Simulation summary

rev-vdW-DF2 gives AlGa2N3 [#44] an atomic volume of 11.3 Å³/atom.

r²SCAN gives Al4Cu2Li3 [#164] an atomic volume of 13.5 Å³/atom.

r²SCAN+rVV10 gives Ca3PN [Pm-3m] an atomic volume of 20.6 Å³/atom. Measurements on Ca3PN (Pm-3m) find a volume of 21.16 Å³/atom (diffraction).

r²SCAN+rVV10 gives Cs2Te3 [#36] an atomic volume of 44.6 Å³/atom.

r²SCAN gives Cu8GeS6 [Pmn21] an atomic volume of 15.8 Å³/atom. In experiments on Cu8GeS6 (Pmn21), the volume is 16.15 Å³/atom (293 K, diffraction).

HSE predicts that Y3InO6 [R-3] has an atomic volume of 14.4 Å³/atom.

r²SCAN+rVV10 predicts that K3HfS3 [C2/m] has an atomic volume of 29.7 Å³/atom.

r²SCAN predicts that InNTiZr [#164] has an atomic volume of 15.9 Å³/atom.

r²SCAN predicts that Co2Ga4Mn [#166] has an atomic volume of 13.3 Å³/atom.

HSE predicts that LiTl5O8 [F-43m] has an atomic volume of 14.7 Å³/atom.

r²SCAN gives BaCdIn [#12] an atomic volume of 32.5 Å³/atom.

r²SCAN+rVV10 gives InSe3 [#1] an atomic volume of 29.0 Å³/atom.

r²SCAN gives MnNi6As [P4/mmm] an atomic volume of 11.2 Å³/atom.

r²SCAN+rVV10 gives Cu2La3Sn2 [#71] an atomic volume of 27.2 Å³/atom.

r²SCAN+rVV10 gives Na2P4Sr3 [#14] an atomic volume of 24.5 Å³/atom.

r²SCAN gives β1-InMg3 an atomic volume of 22.2 Å³/atom.

GGA-PBEsol predicts that Ag2As2Ba [#139] has an atomic volume of 22.5 Å³/atom. As measured, Ag2As2Ba (I4/mmm) has a volume of 23.02 Å³/atom (295 K, diffraction).

r²SCAN gives Be2MgN2 [#164] an atomic volume of 7.6 Å³/atom. Measurements on it find a volume of 7.70 Å³/atom (diffraction).

r²SCAN+rVV10 predicts that huntite-type B4Ga3O12Y has an atomic volume of 9.5 Å³/atom.

r²SCAN+U predicts that Fe5O16P4 [#2] has an atomic volume of 11.5 Å³/atom.

r²SCAN gives BOs6Ta2 [#225] an atomic volume of 14.0 Å³/atom.

r²SCAN gives LiAg3O4 [P-1] an atomic volume of 12.9 Å³/atom.

r²SCAN+rVV10 gives CsIn5S8 [C2/m] an atomic volume of 23.9 Å³/atom.

r²SCAN+rVV10 predicts that O4Rb2Te [#14] has an atomic volume of 18.1 Å³/atom.

r²SCAN predicts that BHf3N2 [#63] has an atomic volume of 12.0 Å³/atom.

r²SCANh gives TlTbZnTe3 [Cmcm] an atomic volume of 32.7 Å³/atom.

r²SCAN predicts that NiZnGa [P42/mmc] has an atomic volume of 14.7 Å³/atom.

r²SCAN gives AlO4SiTl [#14] an atomic volume of 15.1 Å³/atom. Experimentally, it has a volume of 15.04 Å³/atom (diffraction).

r²SCAN predicts that HfP2Sr [#166] has an atomic volume of 22.7 Å³/atom.

HSE gives O5SiW [#15] an atomic volume of 12.8 Å³/atom.

r²SCAN predicts that BaLaCuO2(BO3) [P4bm] has an atomic volume of 13.0 Å³/atom. In experiments on BaLaCuO2(BO3) (P4bm), the volume is 12.96 Å³/atom (diffraction).

HSE predicts that Sr2MgOsO6 [I4/m] has an atomic volume of 12.2 Å³/atom.